HSE06@PBE predicts that GeBi₂Sb₂Te₇ (space group P3̄m1, No. 164) (+2% biaxial strain in the (0001) plane) (remark: doubtful: the step to a band edge, which was taken from another method's bands, may not hold here) has a calculated lowest direct bandgap of 0.362 eV.

When ZrO2 (tetragonal, P42/nmc) is measured, the smallest direct gap is 5.87 eV (film, nanostructure, 5 nm layers in Al2O3 nanolaminate, Al2O3 absorption subtracted, optical transmission and reflection). DFT (LDA) gives t-zirconium dioxide (+3.6% uniaxial strain along [110], other dimensions held) a calculated lowest direct bandgap of 3.692 eV.

In experiments on SiO2 (P42/mnm), the optical gap is 8.75 eV (single crystal, 290 K, optical absorption threshold). B3LYP predicts that α-quartz silica has a calculated lowest direct bandgap of 8.246 eV.

PBE+D3(BJ) predicts that Bi2Sb2S3Te3 (space group Cm) (+1.5% uniaxial strain along [010], other dimensions held) (remark: doubtful: the gap is so narrow that the bands may be crossed or inverted) has a calculated lowest direct bandgap of 0.090 eV.

hybrid DFT (HSE06) gives ordered Si₀.₁₂₅Ge₀.₈₇₅ (space group Amm2, No. 38) a calculated lowest direct bandgap of 0.555 eV.

HSE06@PBE predicts that Pb3HfZr2O9 (space group P4/mmm) (on the lattice of Ba3HfZr2O9) has a calculated lowest direct bandgap of 3.494 eV.

As measured, unstrained AlAs (zincblende, F-43m) has a smallest direct gap of 3.14 eV (300 K, transmission). DFT-PBE predicts that WZ aluminum arsenide (-3.6% uniaxial strain along [11-20], other dimensions held) has a calculated lowest direct bandgap of 1.858 eV.

In the lab, GaAs (cubic, F-43m) shows a band gap of 1.35 eV. PBE+D3 gives WZ gallium arsenide a calculated lowest direct bandgap of 0.290 eV.

HSE06@PBE predicts that CaSnO2 (space group P4mm) has a calculated lowest direct bandgap of 2.410 eV.

r²SCAN+rVV10 predicts that AlBN2 (space group Pmma) has a calculated lowest direct bandgap of 3.067 eV.

rev-vdW-DF2 gives ordered Sn₀.₅Ge₀.₅Te (space group Pmc2₁, No. 26) (remark: doubtful: the gap is so narrow that the bands may be crossed or inverted) a calculated lowest direct bandgap of 0.405 eV.

DFT-PBEsol gives C3Si2 (space group R3m) a calculated lowest direct bandgap of 1.697 eV.

Experiment gives In0.5Ga0.5N (alloy, wurtzite, P63mc) a band gap of 1.75 eV (film, 295 K, optical absorption). HSE06@PBE predicts that InGaN2 (space group Pmc21) (-1.5% uniaxial strain along [001]) has a calculated lowest direct bandgap of 1.484 eV.

hybrid DFT (HSE06) gives 4H-GeC (space group P63mc) (+2% biaxial strain in the (0001) plane, other dimensions held) a calculated lowest direct bandgap of 3.748 eV.

vdW-DF-cx predicts that Al₂TlKH₈ (space group Cmmm, No. 65) has a calculated lowest direct bandgap of 2.578 eV.

DFT (LDA) predicts that ZnMg₅O₆ (space group C2/m, No. 12) has a calculated lowest direct bandgap of 3.840 eV.

DFT-PBEsol gives SnBi₂ZnO₆ (space group R3, No. 146) (+0.5% uniaxial strain along [11-20]) a calculated lowest direct bandgap of 3.223 eV.

PBE0@PBE predicts that a sheet of BiSbSeTe2 (-1.5% biaxial strain in its plane) has a calculated lowest direct bandgap of 2.021 eV.

HSE06@PBE predicts that ZnMgSiO₄ (space group I2₁2₁2₁, No. 24) (+4.5% shear strain between [010] and [100]) has a calculated lowest direct bandgap of 5.379 eV.

DFT-PBEsol predicts that aluminum tantalate (AlTaO₄) (space group I4₁/amd, No. 141) has a calculated lowest direct bandgap of 3.953 eV.

DFT-PBE gives BaPbSn2O6 (space group Amm2) (-1.6% biaxial strain in the (001) plane) a calculated lowest direct bandgap of 1.498 eV.

HSE06@PBE predicts that HfGeSi2O8 (space group I-4m2) (-1% biaxial strain in the (110) plane) has a calculated lowest direct bandgap of 3.400 eV.

PBE0 gives Ti₂HfSiO₈ (space group Pm, No. 6) (+3% uniaxial strain along [010]) a calculated lowest direct bandgap of 4.145 eV.

PBE0@PBE gives GeSi₂C₃ (space group I4̄m2, No. 119) a calculated lowest direct bandgap of 3.707 eV.

r²SCAN+D3(BJ) gives cubic CsPbBr3 (space group Pm-3m) a calculated lowest direct bandgap of 1.958 eV.

DFT-PBEsol gives CuSrSb (space group F4̄3m, No. 216) (remark: doubtful: the gap is so narrow that the bands may be crossed or inverted) a calculated lowest direct bandgap of 0.175 eV.

HSE06@PBE predicts that Mo4Se7S (space group Cm) has a calculated lowest direct bandgap of 1.562 eV.

PBE0@PBE predicts that wurtzite Si₀.₅Ge₀.₅ (space group P6₃mc, No. 186) has a calculated lowest direct bandgap of 1.693 eV.

RPBE predicts that AlSi₂NbO₈ (space group I4̄m2, No. 119) has a calculated lowest direct bandgap of 3.604 eV.

DFT-PBE predicts that ZrS2 (space group P42/nmc) has a calculated lowest direct bandgap of 0.890 eV.

As measured, unstrained GaInO3 (β-Ga2O3 type, C2/m) has a band gap of 3.3 eV (approximate). HSE06@PBE gives GaInO₃ (space group R32, No. 155) (+3% shear strain between [0001] and [1-100]) a calculated lowest direct bandgap of 3.098 eV.

DFT-PBEsol gives ordered Zn₀.₅Cd₀.₅Ga₂O₄ (space group F4̄3m, No. 216) (-4.5% biaxial strain in the (001) plane, other dimensions held) a calculated lowest direct bandgap of 2.465 eV.